Computed values

Formula & Symmetry & System & Method & Remark & Result & experiment \\
\hline
CsY2CuSe4 & Cmcm, orthorhombic & - & r²SCAN & - & bulk modulus B 49 GPa & - \\
NdAu3In3(121) surface & Pmmn, orthorhombic & - & r²SCAN & - & specific surface energy 0.8 J/m2 & - \\
CeCrN2(001) surface & Pnma, orthorhombic & - & PBEsol & - & specific surface energy 1.6 J/m2 & - \\
Sc3Ni3Al & Cmcm & - & r²SCAN & the crystal is unstable & −ΔE_rxn for H2 uptake 2.15 eV per molecule & - \\
GaVO4 & Cmcm & no spin & r²SCAN & - & cell volume per atom 11 Å^3/atom & - \\
Cu2InBS4 & I-42m, tetragonal & - & HSE06 & - & computed energy gap 1.4 eV & - \\
Mn4Co3 & I4/mmm, tetragonal & - & r²SCAN & - & cell volume per atom 12 Å^3/atom & - \\
YbMnO3 & Pnma & - & r²SCAN+U & the magnetic order is undecided & maximum atomic magnetic moment μ_max 3.30 Bohr magnetons; magnetic polarization J 0.64 T; absolute value of the spin polarization at EF 100 %; magnetic energy difference ΔE = E_other − EFM (lowest-energy other order) -10 meV per magnetic atom & YbMnO3 (hexagonal, P63cm): ordered moment 3.23 μB (for Mn, 1.5 K, neutron powder diffraction) \\
h-yttrium indium oxide & - & - & GW (G0W0@r²SCAN) & - & computed energy gap 4.0 eV & band gap 3.8 eV (powder, diffuse reflectance edge) \\
SmRu2Si2 & I4/mmm, tetragonal & - & r²SCAN & - & elastic shear modulus 88 GPa; Young's modulus E 221 GPa & - \\
zincblende gallium bismuthide(331) surface & - & - & r²SCAN+D4 & - & specific surface energy 0.6 J/m2 & - \\
Ga3VO7 & R3m & - & r²SCAN+U & - & magnetization M 0.0 μB/atom & - \\
SrPd2Bi2 & P2_1/m, monoclinic & - & r²SCAN & - & ΔEf -0.6 eV atom⁻¹ & - \\
Zr3TiO8 & I-42m & (112) surface & r²SCAN & - & specific surface energy 1.3 J/m2 & - \\
As16S17(01-2) surface & P1, triclinic & - & r²SCAN+rVV10 & - & specific surface energy 0.1 J/m2 & - \\
V4GaC2(001) surface & Cmcm, orthorhombic & - & r²SCAN & - & specific surface energy 2.4 J/m2 & - \\
LiNbO3-type lithium tantalate(11-20) surface & - & - & r²SCAN & perhaps lowered by a distortion & specific surface energy 1.4 J/m2 & - \\
CuV5O12 & C2, monoclinic & - & HSE06 & the magnetic order is undecided & magnetization M 0.0 μB/atom & - \\
In4Sb3P & P-43m, cubic & - & r²SCAN+rVV10 & - & ρ 5.52 g/cm³; E_compound − E_competing phases 34 meV/atom; cohesive energy (E_coh) 3.02 eV atom⁻¹ & - \\
KCu2NbS4 & Ama2, orthorhombic & - & r²SCANh & - & cell volume per atom 24 Å^3/atom & - \\
CuIn3P2Te2 & P-4m2, tetragonal & - & r²SCAN & - & bulk modulus B 58 GPa & - \\
Y12Co6Te(110) surface & Im-3, cubic & - & r²SCAN & - & specific surface energy 1.0 J/m2 & - \\
RuOs & P-6m2, hexagonal & - & the RPA on the bulk modulus (on r²SCAN's orbitals) & - & bulk modulus in the random-phase approximation 376 GPa & - \\
vanadium aluminum carbide MAX phase & - & - & r²SCAN & - & ΔEf -0.6 eV atom⁻¹ & formation enthalpy -188 kJ/mol (give or take 0.037, at 298 K, from a reaction's equilibrium temperature) \\
thiospinel CuTi2S4(100) surface & Fd-3m, cubic & - & r²SCAN & - & work function 5.0 eV & - \\
ZrMoN2 & Pnma & - & r²SCAN & - & magnetization M 0.0 μB/atom & - \\
HfSe & P-6m2, hexagonal & - & r²SCAN & - & ρ 11.09 g/cm³; DOS(EF) 0.06 per eV per atom & - \\
antifluorite rubidium monoxide & Fm-3m, cubic & - & HSE06 & - & computed minimum direct energy gap 3.36 eV & - \\
Ruddlesden–Popper Sr3V2O7 & I4/mmm, tetragonal & spin-paired calculation & r²SCAN+U & - & computed energy gap 0.0 eV & - \\
CaCoSi2 & P2_1/m, monoclinic & - & r²SCAN & - & bulk modulus B 111 GPa & - \\
GeAs2Te4 & R-3m, rhombohedral & spin-paired calculation & r²SCAN+rVV10 & - & elastic shear modulus 28.2 GPa; Young's modulus E 68.5 GPa & - \\
calcium nitride hydride & R-3m, rhombohedral & - & diffusion Monte Carlo on cohesion (with LDA's fixed nodes) & - & DMC atomization energy per atom 3.62 eV atom⁻¹ & - \\